According to r2SCAN, HoWO4Cl (space group C2/m) has a ρ of 6.19 g/cm^3 and an E_compound − E_competing phases of -17 meV atom⁻¹.
At the DD-r2SCANH with spin-orbit coupling level, Li4ZnBeO4 (space group I-42m) shows a smallest vertical gap relative to the band gap E_g, both from DD-r2SCANH of 0.00 eV.
According to r2SCAN+rVV10, ThPt (space group Cmcm) has a ρ of 14.56 g/cm^3, an E_compound − E_competing phases of -128 meV atom⁻¹, a crystal binding energy relative to isolated atoms of 7.55 eV/atom and a total DOS at the Fermi energy of 0.60 per eV per atom.
According to r2SCAN, ScGa7Al2O15 (space group R-3) has a ρ of 5.70 g/cm^3, an E_compound − E_competing phases of 36 meV atom⁻¹ and a crystal binding energy relative to isolated atoms of 5.39 eV/atom.
According to BEEF-vdW, Gd2LuO4I (space group Imm2) has a heat of formation of -3.12 eV/atom.
At the r2SCAN+rVV10 level, BaIBr (space group Pnma) shows a heat of formation of -2.37 eV/atom.
At the PET-OMATPES, in a cluster expansion on structures that the potential relaxed and DFT didn't level, Co2ZrGe (space group Fm-3m) (pair: Ge Zr) (remark: or higher) shows a critical temperature for disordering predicted by a machine-learned interatomic potential's cluster expansion of 4000 K and a complete disordering temperature (MLIP-based cluster expansion) of 4000 K.
According to r2SCAN, LuGaGeO5 (space group Pbam) has a volume of 10.8 Å3/atom.
According to r2SCAN, the (101) surface of LaPtGe (space group Pnma) has a surface energy σ of 0.78 J/m2.
At the r2SCAN level, Pr4Ir6Ge10H (space group P1) (no spin) shows a ρ of 10.77 g/cm^3 and a total DOS at the Fermi energy of 0.362 per eV per atom.
At the HSE06 level, Pb2Bi2O2S3 (space group C2/m) shows a calculated VBM–CBM gap of 1.56 eV.
According to r2SCAN, MgCu4Al8 (space group I4/mmm) has a heat of formation of -0.15 eV/atom.
According to HSE06, Hf2PON (space group P3m1) has a calculated smallest direct band-gap energy E_g,dir of 1.92 eV.
At the r2SCAN level, TlCuZr2Se4 (space group R3m) shows a volume of 24.0 Å3/atom.
At the PBEsol level, RuRhP (space group Pnma) shows a volume of 13.0 Å3/atom.
At the PBE level, NaTl2O2F3 (space group Pmmn) shows a heat of formation of -1.49 eV/atom.
According to r2SCAN, ScIrSb (space group Pnma) has a net magnetic moment μ of 0.00 Bohr magnetons per atom.
At the r2SCAN level, NbIrSn (space group F-43m) shows a ρ of 11.24 g/cm^3, an E_compound − E_competing phases of -241 meV atom⁻¹ and a crystal binding energy relative to isolated atoms of 6.26 eV/atom.
At the r2SCAN level, NaF (space group P63/mmc) shows a volume of 12.2 Å3/atom. Experiment gives NaF (Fm-3m) a volume of 12.49 Å³/atom (341 K, diffraction).
At the r2SCAN+rVV10 level, Ba2Ca(O2)3 (space group Immm) shows a ρ of 5.13 g/cm^3, an E_compound − E_competing phases of 66 meV atom⁻¹ and a crystal binding energy relative to isolated atoms of 4.76 eV/atom.
At the TASK level, GaTeBr (space group Pnnm) shows a calculated TASK lowest direct band gap minus fundamental band gap of 0.11 eV.
According to r2SCAN, AcAuZn (space group P63/mmc) has a ρ of 10.65 g/cm^3, an E_compound − E_competing phases of -13 meV atom⁻¹, a crystal binding energy relative to isolated atoms of 3.51 eV/atom and a total DOS at the Fermi energy of 0.67 per eV per atom.
At the r2SCAN+rVV10 level, In3SnBr5 (space group P-1) shows a ρ of 4.90 g/cm^3, an E_compound − E_competing phases of 37 meV atom⁻¹ and a crystal binding energy relative to isolated atoms of 2.83 eV/atom.
According to r2SCAN, Hf2TiO3 (space group P-62m) has a net magnetic moment μ of 0.00 Bohr magnetons per atom.
According to r2SCAN, the (001) surface of Zr2GaAl2Sn (space group Pmma) has an electron work function of 4.18 eV.
At the r2SCAN level, the (100) surface of BaNi4In (space group F-43m) shows an electron work function of 3.07 eV.
According to HSE06, YI3 (space group R-3) has a calculated smallest direct band-gap energy E_g,dir of 3.99 eV.
At the r2SCAN level, LiAcRh4 (space group P-6m2) shows a volume of 17.5 Å3/atom.
At the r2SCAN+rVV10 level, LaZrBi (space group I4/mmm) shows a volume of 29.1 Å3/atom.
At the r2SCAN level, Tl2CaO4 (space group Cmcm) shows a volume of 13.9 Å3/atom. Measurements on it find a volume of 13.72 Å³/atom (diffraction).
At the r2SCAN level, CsAlS2 (space group C2/c) shows a volume of 31.3 Å3/atom.
According to effective-mass theory with HSE06 parameters and dopant level, GaP with 2×10¹⁶ cm⁻³ Mg at +0.43% strain has an E_b of 45.3 meV.